Simulation summary

CsLi₂P [R3̄m]
functional: LMBJ
mh* (harmonic average over directions): 0.646 m_0

NaAlSe2 [C2], +1.2% uniaxial strain along [010]
functional: r2SCAN
lowest zone-centre optic mode frequency (negative when imaginary): 50.64 cm-1
orientationally averaged electronic relative permittivity εr,∞: 2.816
n_avg (long-wavelength limit, mean over directions): 1.678

GeHfZr [P4/nmm]
functional: HSE06
electronic density of states near the Fermi level (within about 0.2 eV): 0.530 states/eV per atom

HfNbSi2C4 [P3m1]
functional: r2SCAN+rVV10
volume: 12.6 Å^3/atom

CuPdTi₂ [P4/mmm]
functional: HSE06
formation energy: -0.25 eV per atom

Ir₂TaV₅ [P4̄m2]
functional: LAK
calculated band gap: 0.00 eV

GaLa₂Se [R3̄m]
functional: r2SCAN
ρ0λ along c: 46.75 10⁻¹⁶ Ω m²

Cr₅Ru₃ [P4/mmm]
functional: r2SCAN
formation energy: 0.28 eV per atom

PtS₂Se₄V₂ [P3m1]
functional: LDA
magnetic moment: 0.22 Bohr magnetons per atom

Cu₂MgSiTe₄ [I4̄]
functional: PBEsol
formation energy: -0.22 eV per atom

Au₃Ti₂ [C2/m]
functional: r2SCAN
remark: without LO-TO splitting
ω_max(Γ): 230 cm-1

Be₃HgSTe₃ [Amm2]
functional: r2SCAN
formation energy: -0.46 eV per atom

Nb₂VW₃ [P4/mmm]
functional: HSE06
lowest zone-centre optic mode frequency (negative when imaginary): 57.24 cm-1

AlCuRu₂ [P4mm]
functional: LDA
formation energy: -0.17 eV per atom

wurtzite zinc telluride [P6₃mc]
functional: PBEsol
remark: doubtful
orientationally averaged electronic relative permittivity εr,∞: 8.767
n_avg (long-wavelength limit, mean over directions): 2.961
experiment: ZnTe (F-43m): electronic permittivity 7.28; ZnTe (cubic, F-43m): refractive index 2.684 (at 10000 nm)

BaKP [F4̄3m]
functional: r2SCAN
electron effective mass m*: 0.28 m_0

Sb₄Se₃Te₃ [Cm]
functional: r2SCAN+D3(BJ)
formation energy: -0.21 eV per atom

molybdenum monocarbide [Cmcm], at p = 4 GPa
functional: HSE06
calculated band gap: 0.00 eV
experiment: MoC (phase not stated) at ambient pressure: band gap 0 eV (a metal, no gap)

CdMg₂S₄Zn [R3m]
functional: mBJ
mh* (harmonic average over directions): 0.787 m_0

TaNbVW [F-43m]
functional: PBEsol
remark: without LO-TO splitting
ω_max(Γ): 249 cm-1

F₆NO₂Pt [Cmmm], at p = 1 GPa
functional: rVV10
electronic density of states near the Fermi level (within about 0.2 eV): 0.657 states/eV per atom
spin polarisation near the Fermi level: -76.61 %
maximum site-projected spin moment: 0.403 Bohr magnetons

AlCaPd [P4/nmm]
functional: WC
electronic density of states near the Fermi level (within about 0.2 eV): 0.570 states/eV per atom

Cu₂S₃Si [Imm2]
functional: PBEsol
formation energy: -0.49 eV per atom

GeO₆TeZn [P312]
functional: WC
calculated Eg^dir: 2.179 eV